Calculated properties

| formula | space group | case | method | remark | result | observed |
|---|---|---|---|---|---|---|
| MgCdGe2O4 | Pmm2 | - | SevenNet-0+D3(BJ) (machine-learned potential) | doubtful: it relaxed to a cell whose proportions differ from the given one's by over 8% | volume 14 Å³/atom | - |
| Cu4GeTe5 | R-3m, #166 | on the lattice of Sn4GeTe5 | DFT-r2SCAN | doubtful | density of states within about 0.2 eV of the Fermi level 0.724 states/eV per atom | - |
| Ga5Sb3N7As | P3m1, #156 | on the lattice of Ga5Al3N7As | rVV10 | - | density of states within about 0.4 eV of the Fermi level 0.176 states/eV per atom | - |
| InGa3N3Sb | Cm, #8 | - | DFT-r2SCAN | - | volume 16 Å³/atom | - |
| WPd4 | I4/m | - | SevenNet-l3i5 (machine-learned potential) | without LO-TO splitting | highest zone-center phonon frequency 192 cm-1 | - |
| Li2Ba2AsBi | Ama2, #40 | - | DFT-r2SCAN | doubtful: the cell isn't fully relaxed | formation energy -1.1 eV/atom | - |
| BaAuSn | P6_3/mmc, #194 | - | DFT-PBEsol | - | lowest optical phonon at the zone centre (negative if imaginary) 38.32 cm⁻¹ | - |
| Mn3Sn | Pm-3n, #223 | - | DFT (LDA) | not the ground state; doubtful | volume 13 Å³/atom | Mn3Sn (P63/mmc): volume 15.77 Å³/atom (diffraction) |